| Crystal | Space group | Case | Functional | Calculated electronic band gap [eV] | experiment |
|---|---|---|---|---|---|
| ordered Cd0.75Hg0.25Se | Pm, #6 | - | HSE06+D3(BJ) | 1.14 | - |
| LuLaTe6 | - | 2D form, in-plane strain: +2.4%, biaxial | LDA | 0.00 | - |
| Pb2ZrSnO6 | P4mm, #99 | - | r²SCAN | 2.83 | - |
| galena (PbS) | Fm-3m | -1.5% biaxial strain in the (001) plane | WC | 0.27 | unstrained PbS (Fm-3m): band gap = 0.41 eV (powder, diffuse reflectance) |
| LaYAl2S6 | R32, #155 | - | PBEsol | 1.34 | - |
| A-type Y2O3 | - | - | PBE0@PBE | 6.66 | Y2O3 (cubic, Ia-3): band gap = 5.6 eV |
| Pb4CCl4 | I4/mmm, #139 | lattice parameters set to Cd4CCl4 values | PBE | 0.00 | - |
| Cs2Au2Br5I | Fmm2 | - | PBEsol | 0.62 | - |
| CsRbTl2Cl6 | F-43m | - | HSE06@PBE | 1.58 | - |
| Föppl-structure LiO | - | - | GW (G₀W₀@PBE) | 5.05 | optical gap = 3.0 eV (powder, 295 K, UV/Vis diffuse reflectance) |
| Ge-IV | - | (111)-plane biaxial strain: -3%, cell clamped out of plane | GFN1-xTB (tight binding) | 0.00 | - |
| ordered MnSe0.5Te0.5 | - | 2D form | PBEsol | 0.00 | - |
| Bi3SbTe6 | - | 2D form, in-plane strain: -2.4%, biaxial | r²SCAN | 1.33 | - |
| CdI2-type SiS2 | - | - | LDA | 1.19 | - |
| Al3B5N8 | Amm2, #38 | - | rev-vdW-DF2 | 2.52 | - |
| ordered W0.5Mo0.5VO5 | P-4, #81 | ε_[100] = -1%, uniaxial | HSE06 | 2.64 | - |
| ordered Sn0.25Ge0.25Si0.5O2 | Immm, #71 | under 6 GPa pressure | HSE06@PBE | 4.73 | - |
| TiAsCl | P3m1 | +1% biaxial strain in the (0001) plane, other dimensions held | PBE+SOC | 0.58 | - |
| ordered CuIn0.5Ga0.5O2 | P-3m1, #164 | ε_[1-100] = -1.2%, uniaxial | HSE06 | 1.87 | - |
| SnGeBi4Te8 | - | sheet | PBE | 0.66 | - |
| Li16Nb2N8O | R-3, #148 | +1.6% (0001) biaxial strain | HSE06@PBE | 4.49 | - |
| NaLiO | P63/mmc, #194 | - | GW (G₀W₀@PBE) | 5.85 | - |
| cubic Ba2BiTaO6 | Fm-3m, #225 | +1% (110) biaxial strain | PBE | 2.57 | Ba2BiTaO6 (R-3): band gap = 3.2 eV (film, 40 nm, optical absorption) |
| ordered Zn0.75Hg0.25Te | P-43m, #215 | ordered, space group P-42m | HSE06@PBE | 1.57 | - |